First-principles data

| Crystal | Symmetry | Case | Functional | Volume per atom [Å^3/atom] | measured |
|---|---|---|---|---|---|
| CuAu-ordered InGaSb₂ | - | - | DFT (PBEsol) | 31.5 | - |
| WMoO4 | P-6m2 | +0.5% uniaxial strain along [1-100] | DFT-LDA | 10.8 | - |
| Ag2Cu2Al | Immm | -1.2% biaxial strain in the (100) plane | r2SCAN meta-GGA | 14.3 | - |
| KH | Fm-3m | - | PET-OMat-S (machine-learned potential) | 23.2 | volume 23.15 Å³/atom (diffraction) |
| FePtPdNi | Pmmm | -1.2% biaxial strain in the (010) plane | EAM (force field) | 12.8 | - |
| Cs₂Ni₃P₂I₂ | Fmm2, no. 42 | (100)-plane biaxial strain: +0.5% | DFT (PBEsol) | 28.6 | - |
| Ba₂HgB₂O₆ | R3̄m, no. 166 | - | DFT (PBE) | 14.7 | - |
| PdNi₃Ge₂Si₂ | Pm, no. 6 | - | PET-OMat-S (machine-learned potential) | 13.7 | - |
| trigonal Cs3Sb2Br9 | P-3m1 | +2% uniaxial strain along [1-100] | WC | 36.8 | unstrained Cs3Sb2Br9 (P-3m1): volume 37.80 Å³/atom (diffraction) |
| RuCo₃GeSi₃ | R3, no. 146 | at 7.5 GPa | MACE-MPA-0 (machine-learned potential) | 11.4 | - |
| Sr2BiNbO6 | P4/mmm | at 5 GPa | PET-OMAD-S (machine-learned potential) | 14.4 | - |
| InGa₂AlAs₄ | Pm, no. 6 | +2.4% strain applied along the [010] axis | DFT (PBEsol) | 24.3 | - |